DFT-r2SCAN gives Pr3VO7 (space group P63) a ΔEf of -3.4 eV/atom.
vdW-DF-cx predicts that Na2BaBi3TcO13 (space group P-3) has a volumetric mass density of 5.92 g/cc and a decomposition energy (negative if stable) of 26 meV per atom.
DFT-r2SCAN predicts that Ru2NbO6 (space group Cmmm) (remark: the magnetic order is undecided) has a net magnetization of 0.0 μB/atom.
DFT-r2SCAN predicts that the (201) surface of Pt14CuGe (space group P-1) has a vacuum work function of 5.6 eV.
DFT-r2SCAN gives NaLa(CN2)2 (space group I422) an average volume per atom of 13 Å3/atom.
DFT-r2SCAN predicts that K2Ag3Au7 (space group Imm2) has a K0 of 84 GPa.
DFT-r2SCAN predicts that NaLa3SiSe3 (space group I4132) has a K0 of 50 GPa.
HSE06+D3 gives PbF3 (space group R-3) an average volume per atom of 18 Å3/atom.
Measurements on Sr(IO3)2 (P-1) find a volume of 16.06 Å³/atom (296 K, diffraction). DFT-r2SCAN gives Sr(IO3)2 (space group Pa-3) an average volume per atom of 22 Å3/atom.
DFT-r2SCAN predicts that the (211) surface plane of Cu2TiO3 (space group Fd-3m) has a γ_surf of 0.7 J/m2.
DFT-r2SCAN predicts that MoIr2 (space group P21/m) has a ΔEf of -0.4 eV/atom.
DFT-r2SCAN gives TcBe4Si (space group F-43m) (element: Si) a γ (most stable face and termination) of 1.51 J/m2, a WF of the most easily formed facet in its most stable termination of 4.71 eV and a Si fraction of the lowest-energy surface in top view of 47 %.